PBEsol predicts that orthorhombic titanium monosilicide (Cmmm, No. 65) ([010]–[001] shear strain: +2.25%) (remark: without LO-TO splitting) has a highest Γ-point phonon frequency of 365 cm^-1. r2SCAN predicts that jadeite (NaAlSi2O6) (C2/c) (-1.5% biaxial strain in the (001) plane) has a CBM effective mass of 0.44 m_0. PET-OMat-S (machine-learned potential) gives cubic intermetallic HfZn (Pm-3m, No. 221) a compression modulus of 114 GPa. HSE06 gives trigonal hafnium vanadium sulfide (HfVS4) (P-3m1, No. 164) a computed bandgap of 0.00 eV. PBE gives TiNiSi (F-43m) (+0.8% uniaxial strain along [111]) (remark: doubtful) a static relative permittivity of 28.2. PBE gives 14H-silicon carbide (P3m1, No. 156) (under biaxial strain of +3% in the (0001) plane) a harmonic mean of the directional hole effective masses of 0.507 m_0 and an average in-plane stress (tensile positive) of 15.22 GPa. In the lab, unstrained SiC (alpha, wurtzite, P63mc) shows a hole mass of 1 m_e (300 K). r2SCAN predicts that YPb3 (Pm-3m) has a D(E) averaged from about 0.2 eV below to about 0.2 eV above E_F of 0.558 states/eV per atom. r2SCAN predicts that orthorhombic silica (Pccn, No. 56) (under biaxial strain of +2% in the (100) plane) has a harmonic mean of the directional hole effective masses of 2.557 m_0 and an average in-plane stress (tensile positive) of 4.271 GPa. HSE06@PBE gives rhombohedral Na2Li2OTe (R3m, No. 160) a computed bandgap of 1.73 eV. vdW-DF2 gives tetragonal zinc tin oxide (ZnSnO2) (P4mm, No. 99) a lowest zone-centre optic mode frequency (negative when imaginary) of 150.5 cm^-1. PBE predicts that NbSiCSn (P3m1) has a D(E) averaged from about 0.4 eV below to about 0.4 eV above E_F of 0.715 states/eV per atom. rev-vdW-DF2 gives silver an average volume per atom of 17.3 Å³/atom. In experiments on Ag (Fm-3m), the volume is 17.06 Å³/atom (diffraction).